compound & symmetry & system & functional & remark & result & observed \\
\hline
TiTaRh5Pt & Pmm2, no. 25 & - & HSE06 & - & density of states N(E) averaged over approximately E_F ± 0.2 eV 0.376 states/eV per atom; Hill shear modulus 167.4 GPa; VRH-averaged elastic modulus E 419.3 GPa; Hill-averaged Poisson ratio 0.252; aggregate compressional wave velocity V_P 6.062 km s⁻¹; transverse acoustic velocity v_T in polycrystalline form 3.489 km s⁻¹ & - \\
Ti3Ru2Cu & P4/mmm & - & PET-MAD-S 1.6 (machine-learned potential) & - & E_form -0.56 eV atom⁻¹ & - \\
Pb5Se2S2Te & Immm & on the lattice of Ba5Se2S2Te & LDA & - & calculated bandgap 0.53 eV & - \\
TaVGe & Imma & -2.4% uniaxial strain along [100] & GGA-PBEsol & - & density of states N(E) averaged over approximately E_F ± 0.2 eV 0.706 states/eV per atom; energy difference ΔE with respect to the unstrained lattice 6.237 meV/atom; σ (uniaxial, tension positive) -5.770 GPa & - \\
MoRh3Al2 & P4/mmm, no. 123 & - & MACE-MPA-0 (machine-learned potential) & - & bulk modulus K 229 GPa & - \\
IrPd5 & C2/m, no. 12 & - & PET-OMat-S (machine-learned potential) & without LO-TO splitting & highest phonon wavenumber at q = 0 (without LO–TO splitting) 215 1/cm & - \\
Mg2NbO3 & P-3m1, no. 164 & - & PET-OMat-S (machine-learned potential) & - & cell volume per atom 10.1 Å3/atom & - \\
Co2CuIn & P4/mmm, no. 123 & - & GGA-PBEsol & doubtful: it relaxed to a cell whose proportions differ from the given one's by over 8% & cell volume per atom 12.8 Å3/atom & - \\
WAg3 & Pm-3m, no. 221 & - & r2SCAN+rVV10 & doubtful: it includes the strain energy of another functional's geometry & E_form 1.08 eV atom⁻¹ & - \\
CaNiO2 & P4/mmm & at 12 GPa & r²SCAN & - & a-axis lattice constant 3.695 Å; unit cell dimension c 3.077 Å; mass per unit volume 5.169 g cm⁻³; average nearest-neighbor distance 1.987 Å; shortest Ca–neighbor distance in the first coordination shell 2.404 Å; maximum first-shell Ca–neighbour separation r_max 2.404 Å & - \\
NaB6C & Amm2, no. 38 & +3% isotropic strain within the (001) plane & HSE06 & - & effective mass of electrons 0.35 m_e & - \\
CuFeBr2I2 & C2 & - & MACE-MPA-0 (machine-learned potential) & - & bulk modulus K 5 GPa & - \\
Rh2O3(II)-type diindium trioxide & - & shear strain of +3.6% between the [001] and [010] directions & PET-OMAD-S (machine-learned potential) & - & energy difference ΔE with respect to the unstrained lattice 2.903 meV/atom; σ_shear 2.088 GPa & - \\
MnPtNiIn & F-43m & at 4 GPa & MACE-MPA-0 (machine-learned potential) & - & cell volume per atom 15.1 Å3/atom & - \\
Li2SnSTe2 & P3m1, no. 156 & - & GGA-PBEsol & without LO-TO splitting & highest phonon wavenumber at q = 0 (without LO–TO splitting) 283 1/cm & - \\
LaCrSi & P4/nmm, no. 129 & - & MACE-MPA-0 (machine-learned potential) & - & cell volume per atom 21.0 Å3/atom & - \\
SnBr2I2 & C2/c, no. 15 & at 1.5 GPa & r2SCAN+D3(BJ) & - & maximum first-shell Sn–neighbour separation r_max 2.658 Å; volume change -12.54 % & - \\
Co2Ga2Sn & P-3m1 & - & PBEsol+DMFT & - & calculated bandgap 0.00 eV & - \\
Mg2Sn2PAs3 & Pm & - & HSE06 & - & calculated bandgap 0.35 eV & - \\
CsGaTe2 & Ama2 & - & HLE17 & - & effective mass of electrons 1.14 m_e & - \\
CaK2I4 & C2/m, no. 12 & keeping the CaTl2I4 lattice & r²SCAN & - & calculated bandgap 4.03 eV & - \\
Ti2AgAl3 & P63/mmc & - & vdW-DF-C09 & doubtful: it includes the strain energy of another functional's geometry & E_form -0.29 eV atom⁻¹ & - \\
cinnabar (mercury(II) sulfide) & P3221, no. 154 & +0.75% isotropic strain within the (11-20) plane & HSE06+D3 & - & cell volume per atom 25.7 Å3/atom & unstrained HgS (P3221): volume 23.55 Å³/atom (diffraction) \\
TiRu3 & I4/mmm, no. 139 & - & GGA-PBEsol & - & elastic Debye temperature θ_D 431.5 K & - \\
Ti3MoSi4 & Pm, no. 6 & - & r²SCAN & - & a-axis lattice constant 4.956 Å; cell length b 3.652 Å; unit cell dimension c 6.414 Å; mass per unit volume 5.034 g cm⁻³; average nearest-neighbor distance 2.463 Å; lattice parameter β (conventional cell) 90.62 deg & - \\
CH7F5N6O2S & P-1, no. 2 & at 1 GPa & CHGNet 0.3.0+D3(BJ) (machine-learned potential) & doubtful: it relaxed to a cell whose proportions differ from the given one's by over 8%; without LO-TO splitting & highest phonon wavenumber at q = 0 (without LO–TO splitting) 3538 1/cm & - \\
Rb2LaInO4 & P2/m & - & vdW-DF-cx & - & calculated bandgap 1.71 eV & - \\
HfVO4 & P4/nmm & - & GGA-PBEsol & - & E_form -2.83 eV atom⁻¹ & - \\
zinc monoselenide & P63mc, no. 186 & keeping the ZnS lattice & r²SCAN & - & hole effective mass (harmonic mean over directions) 0.323 m_e & unstrained ZnSe (F-43m): hole mass 0.6 m_e (density-of-states) \\
Mg5HgS4Se2 & P3m1, no. 156 & - & r²SCAN & - & hole effective mass (harmonic mean over directions) 0.526 m_e; median photon energy hν for optical transitions 6.800 eV & - \\
MnCo3 & P-6m2, no. 187 & - & rVV10 & doubtful & E_form 0.03 eV atom⁻¹ & - \\
YCr2Si2 & I4/mmm, no. 139 & +2% isotropic strain within the (001) plane & GGA-PBEsol & - & density of states N(E) averaged over approximately E_F ± 0.2 eV 0.480 states/eV per atom; maximum spin magnetic moment on a single atom 2.006 μB; energy difference ΔE with respect to the unstrained lattice 8.460 meV/atom; avg. in-plane stress (+ = tension) 4.223 GPa & - \\